Computed values

crystal; symmetry; case; theory; result; lab value
InVO4; Cmcm; -; r2SCAN; "mean lattice thermal conductivity at 300 K 11.93 W/(m K); mean lattice thermal conductivity at 300 K with a single isotope of each element 11.94 W/(m K)"; -
rhombohedral LaAlO3; R-3c; -; r2SCAN; "mean lattice thermal conductivity at 300 K 10.31 W/(m K); lattice thermal conductivity across the c axis at 300 K 9.632 W/(m K); lattice thermal conductivity along the c axis at 300 K 11.66 W/(m K); mean lattice thermal conductivity at 300 K with a single isotope of each element 10.32 W/(m K)"; thermal conductivity 9 W/(m K) (295 K), thermal conductivity 0.32 W/(cm K) (single crystal, substrate at superconducting YBCO bolometer operating temperature), thermal conductivity 11.5 W/(m K) (295 K, dc heated bar)
TeSeO6; R-3; 1 + 1 superlattice; r2SCAN; "mean lattice thermal conductivity at 300 K 53.56 W/(m K); lattice thermal conductivity across the c axis at 300 K 47.41 W/(m K); lattice thermal conductivity along the c axis at 300 K 65.87 W/(m K); mean lattice thermal conductivity at 300 K with a single isotope of each element 55.27 W/(m K)"; -
P1 Ru1 Se1; P21/c, #14; -; PET-OMat-S (machine-learned potential); "mean lattice thermal conductivity at 300 K 24.12 W/(m K); mean lattice thermal conductivity at 300 K with a single isotope of each element 25.99 W/(m K)"; -